Crystal & Symmetry & Case & Theory & Remark & Result & expt. \\
\hline
ZnO & Pm-3n & - & DFT-HSE06 & - & calculated maximum gap around the Fermi energy 2.671 eV; calculated HOMO-LUMO energy gap ΔEHL 2.671 eV & ZnO (wurtzite, P63mc): band gap 3.37 eV (bulk) \\
Sn4Bi2P(10-11) slab & R-3m & film thickness 11.0 Å & vdW-DF-cx & - & density of electronic states g(E) within roughly 0.2 eV on either side of the Fermi level 0.468 states/eV per atom & - \\
PdFe2CoNi & P4mm & - & optPBE-vdW & - & magnetic moment 1.6 Bohr magnetons per atom & - \\
MnFe2Al & F-43m & neutral Al-site vacancy (VAl), 32 atoms/cell & DFT-PBEsol & doubtful & density of electronic states g(E) within roughly 0.4 eV on either side of the Fermi level 1.126 states/eV per atom; spin polarization around the Fermi energy -5.05 %; cell spin magnetic moment 14.11 Bohr magnetons; largest atomic spin magnetic moment 2.461 Bohr magnetons & - \\
La6RhSn2(10-10) slab & P-62m & film thickness 22.0 Å & DFT-PBEsol & - & γ_surf 0.9 J/m^2 & - \\
TaNiGe(100) slab & Pnma & film thickness 9.3 Å & DFT-HSE06 & doubtful: it includes the strain energy of another functional's geometry & γ_surf 3.0 J/m^2 & - \\
MgAc2O4 & I4/mmm & - & DFT-HSE06 & - & lattice constant a 3.945 Å; lattice parameter c 13.09 Å & - \\
SrNi4In2(101) slab & I4/mcm & film thickness 8.3 Å & r²SCAN+rVV10 & - & density of electronic states g(E) within roughly 0.2 eV on either side of the Fermi level 0.801 states/eV per atom & - \\
silver antimony telluride (AgSbTe2) & I41/amd & - & DFT-r2SCAN & doubtful: the k-mesh, or the interpolation on it, may be too coarse & lattice constant a 8.660 Å; lattice parameter c 12.13 Å & - \\
HfTiRh2Si2 & Pmn21 & - & DFT-r2SCAN & - & crystal density 9.009 g/cc; mean NN distance 2.506 Å; lattice constant a 3.851 Å; lattice constant b 6.386 Å; lattice parameter c 7.321 Å; avg. distance from Ti to its 11 NNs 2.837 Å & - \\
HfZrS2Te2 & P2/m & nanosheet, layer number N = 1 & r²SCAN+D3(BJ)-ATM & doubtful & vacuum work function 5.1 eV & - \\
Cd3ZnSe3Te(010) slab & Cm & film thickness 8.6 Å & DFT-HSE06 & - & ionization potential 6.2 eV & - \\
HgZn2Te3 & Cc & In substituting for Zn (site 2 of 2), 1 in 12 & TM & - & calculated maximum gap around the Fermi energy 0.589 eV; calculated HOMO-LUMO energy gap ΔEHL 0.000 eV & - \\
Ti5In & - & (010)-oriented slab, slab thickness of about 12 Å & DFT-r2SCAN & - & density of electronic states g(E) within roughly 0.2 eV on either side of the Fermi level 1.570 states/eV per atom & - \\
Al2B2N3As(010) slab & Cm & film thickness 5.3 Å & DFT-PBEsol & - & γ_surf 1.3 J/m^2 & - \\
InGa2AlSb4 & I-42m & neutral Sb vacancy, 32-atom cell, from the pure elements & DFT-r2SCAN & - & defect formation energy 3.0 eV & - \\
Mn3B2(101) slab & P4/mbm & film thickness 3.8 Å & DFT-r2SCAN & doubtful: it includes the strain energy of another functional's geometry & γ_surf 3.1 J/m^2 & - \\
inverse Heusler Mn2CoAl & - & - & SOGGA & doubtful & magnetic moment 0.5 Bohr magnetons per atom & net moment 0.482 μB/atom (on a polycrystal) \\
Hf2TaSe3Te3 & Cm & nanosheet, layer number N = 1 & HSE06+D3(BJ) & - & density of electronic states g(E) within roughly 0.2 eV on either side of the Fermi level 0.297 states/eV per atom & - \\
Ti8Cd2CuAg & Pmm2 & - & HISS & - & density of electronic states g(E) within roughly 0.4 eV on either side of the Fermi level 0.523 states/eV per atom & - \\
GeO2 & Ama2 & - & HISS & - & calculated maximum gap around the Fermi energy 6.851 eV; calculated HOMO-LUMO energy gap ΔEHL 6.851 eV & GeO2 (rutile, P42/mnm): band gap 4.68 eV (10 K, optical absorption) \\
Bi2STeI2 & Pm & sheet, 2 layers & r²SCAN+D3(BJ) & doubtful & electron affinity (EA) 5.0 eV & - \\
WSSe & Pmma & sheet, 1 layer & DFT-PBEsol & - & calculated VBM–CBM gap 1.6 eV & WSSe (P3m1): optical gap 1.84 eV (film, 1 layer, photoluminescence band centre) \\
ZrSnS3Se & Pmn21 & In-on-Sn substitution (InSn), 1 out of 4 & DFT (LDA) & doubtful: it includes the strain energy of another functional's geometry & substitution energy 0.4 eV & - \\
RuNiCu & P3m1 & neutral Ni-on-Cu antisite, 27-atom cell, from the pure elements & DFT-PBEsol & - & defect formation energy 0.0 eV & - \\
Ti3Mo2Pt(110) slab & P4/mmm & film thickness 4.4 Å & DFT-PBEsol & - & calculated VBM–CBM gap 0.0 eV & - \\
Rh4NiSi2 & R-3m & neutral Rh-site vacancy (VRh) (5-fold site), 28 atoms/cell & HSE12s & doubtful: the cells may be in different spin or electronic states, so their differences needn't come from the stated change & density of electronic states g(E) within roughly 0.4 eV on either side of the Fermi level 0.444 states/eV per atom & - \\
Li4Al2Ga2Te5Se3 & P1 & - & PET-OMat-S (machine-learned potential) & - & bulk elastic modulus 30 GPa & - \\
BaCoTaO5 & C2/c & - & HLE16 & - & calculated HOMO-LUMO energy gap ΔEHL 0.000 eV & - \\
Hf2ZrNbS8 & P3m1 & Br-on-S substitution (BrS) (site 1 of 8), 1 out of 32 & r²SCAN+D3(BJ)-ATM & - & density of electronic states g(E) within roughly 0.4 eV on either side of the Fermi level 0.294 states/eV per atom & - \\
Zr3Pd3Zn2Al & Cm & Ga-on-Zn substitution (GaZn), 1 out of 12 & BEEF-vdW & - & density of electronic states g(E) within roughly 0.4 eV on either side of the Fermi level 0.704 states/eV per atom & - \\
cadmium telluride (CdTe) & Pbca & (010)-oriented surface, film thickness 13.8 Å & DFT-HSE06 & - & mean NN distance 2.795 Å; distance between the top and bottom atomic planes of the slab 11.82 Å; min. internuclear distance 2.768 Å & - \\